LT-TiPtGe, (110) in-plane biaxial strain of +2.4% / GGA-PBEsol (remark: doubtful) / electron effective mass: 0.51 m_e
Na3CrH6 (space group C2/m), (001) in-plane biaxial strain of -1% / HSE06 / volume: 11 Å³/atom
Ca3Ag2In (space group P4/mmm) / GGA-PBEsol / Young's modulus (Hill average): 54.94 GPa / elastic constant C13: 33.58 GPa / elastic constant C33: 58.61 GPa / elastic constant C44: 30.16 GPa
ordered Cd0.5Hg0.5O (space group I-42d) / GGA-PBEsol / formation energy: -0.6 eV/atom
ordered In0.25Ga0.75N (space group R3m) / AM05 / theoretical band gap: 0.6 eV [experimental value: In0.25Ga0.75N (alloy, P63mc): band gap 2.55 eV (film, 105 nm, 295 K, optical transmission)]
Cu6V2S4TeSe3 (space group Cm), biaxially strained by +1% in the (001) plane, cell otherwise fixed / r2SCAN0 / theoretical smallest direct gap: 2.643 eV
MgAl2PbO6 (space group R3) / DD-PBE0 / theoretical smallest direct gap: 3.292 eV
AgMnS2 (space group P63/mmc) / GGA-PBEsol / lattice constant a: 3.243 Å / lattice constant c: 14.68 Å / density: 5.639 g/cm³ / mean distance to the nearest neighbour: 2.301 Å
Xe (space group Fm-3m) / HSE06+BSE / median energy of the optical transitions: 8.253 eV
Ta4Nb3W (space group P4/mmm) / LDA (remark: doubtful: it includes the strain energy of another functional's geometry) / formation energy: 0.0 eV/atom
Ti6ZnSn (space group P4/mmm) / SOGGA / theoretical band gap: 0.0 eV
NbMo7 (space group P4/mmm) / r²SCAN / lattice constant a: 4.480 Å / lattice constant c: 6.354 Å / density: 9.957 g/cm³ / mean distance to the nearest neighbour: 2.741 Å / shortest distance from Mo to its first shell of neighbours: 2.737 Å / longest distance from Mo to its first shell of neighbours: 2.755 Å
PdNiGe2 (space group P21/m), -3.6% uniaxial deformation along [001], cell otherwise fixed / rev-vdW-DF2 / density of states within about 0.2 eV of the Fermi level: 0.320 states/eV per atom / energy relative to the unstrained cell: 10.99 meV/atom / uniaxial stress, positive in tension: -6.409 GPa
Ge2Te (space group Cmcm), at the lattice parameters of Si2Te / rVV10 / theoretical band gap: 0.0 eV
ZnCd3TeSe3 (space group R3m) / PBE0-1/3 / theoretical smallest direct gap: 2.632 eV
copper(II) molybdate-III / r²SCAN / longest distance from Cu to its first shell of neighbours: 1.977 Å
MgAgGaTe3 (space group Cm) / GGA-PBEsol (remark: doubtful: the gap is so narrow that the bands may be inverted) / electron effective mass: 0.07 m_e
Mg2SnSiAs4 (space group I-4) / HSE06 / theoretical band gap: 1.9 eV
MgCd4S3Se2 (space group R3m) / LDA / hole mass (harmonic mean over directions): 0.254 m_e
ZrNb2Ti3Ge2Si (space group Amm2), +2.4% biaxial strain in the (010) plane, other dimensions held / vdW-DF-cx / density of states within about 0.2 eV of the Fermi level: 0.363 states/eV per atom
GaFe (space group Pm-3m) / PET-OMat-S (machine-learned potential) / elastic Debye temperature: 372.7 K
MgLaCu2Sb2 (space group P-3m1) / PET-OMat-S (machine-learned potential) / lowest optical phonon at the zone centre (negative if imaginary): 33.33 cm⁻¹
ScYSe3 (space group P21/m), at the lattice parameters of ScBiSe3 / r²SCAN / elastic Debye temperature: 229.2 K
NbZr2C2 (space group Immm) / RPA@r2SCAN / formation energy: -0.7 eV/atom